Calculated properties

| compound | symmetry | case | observed | theory | calculated E_gap [eV] |
|---|---|---|---|---|---|
| Ni2Sr3O5 | Immm | +2.4% equibiaxial strain in (100) | - | vdW-DF2 | 0.00 |
| Be3SrO4 | P-62c | - | - | r²SCAN | 4.65 |
| ordered Mg0.5Zn0.5Te | Cm | - | - | HSE06@PBE | 2.40 |
| Hf3SiO8 | P2/m | under an applied pressure of 12 GPa | - | HSE06@PBE | 5.08 |
| rock salt silver chloride | - | +3% equibiaxial strain in (110) | unstrained AgCl (Fm-3m): band gap = 3.25 eV (0 K, indirect) | GW (G₀W₀@PBE) | 2.26 |
| CrCo2CuO4 | C2/m | +1% biaxial strain in (001), no Poisson relaxation | - | LDA | 0.00 |
| ordered GaSb0.75As0.25 | Amm2 | under an applied pressure of 1.5 GPa | GaSb0.75As0.25 (alloy, F-43m) at ambient pressure: band gap = 0.68 eV (polycrystal, 300 K, optical) | RPBE | 0.00 |
| ordered Si0.5Sn0.5 | F-43m | - | - | GGA-PBE | 0.42 |
| cubic strontium stannate | Pm-3m | - | SrSnO3 (Pnma): band gap = 4.1 eV | B3LYP | 3.39 |
| Ga3Pd2La | P6/mmm | +2.4% equibiaxial strain in (10-10) | - | GGA-PBEsol | 0.00 |
| ordered Ba0.5Ca0.5NbO3 | P4/mmm | -1% equibiaxial strain in (001) | - | WC | 0.00 |
| MoTe4Br | P-1 | under an applied pressure of 4 GPa | - | PBE0@PBE | 1.58 |
| ordered InSe0.5S0.5 | P-6m2 | -1% equibiaxial strain in (0001) | - | vdW-DF-C09 | 0.62 |
| ordered Ga0.5Al0.5P0.5As0.5 | P3m1 | +1% biaxial strain in (0001), no Poisson relaxation | - | HSE06@PBE | 1.83 |
| anatase titanium dioxide | I4_1/amd | [100]–[001] shear strain: +1.5% | unstrained TiO2 (anatase, I41/amd): band gap = 3.3 eV (powder, UV-vis diffuse reflectance) | GW (G₀W₀@PBE) | 3.59 |
| Ni2Pt3Mn | P2/m | - | - | WC | 0.00 |
| ordered ScTa0.5Nb0.5O4 | I-4 | -3% equibiaxial strain in (001) | - | r2SCAN+D3(BJ)-ATM | 3.96 |
| InCu | P-6m2 | cell parameters taken from AgIn | - | GGA-PBE | 0.00 |
| Al5GaP6 | P31m | - | - | GGA-PBEsol | 1.61 |
| LaAlSe3 | I-4m2 | - | - | GGA-PBEsol | 0.16 |
| ZnTe (zinc telluride) | - | - | band gap = 2.39 eV (2 K) | LAK | 1.75 |
| AlInScN3 | P3m1 | -3% [1-100] uniaxial strain | - | GGA-PBE | 1.56 |
| ScTaO4 (scandium tantalate) | I-4m2 | -3% [100] uniaxial strain | - | HSE06 | 4.30 |
| ordered W0.5Mo0.5S2 | - | sheet | - | GGA-PBE | 1.71 |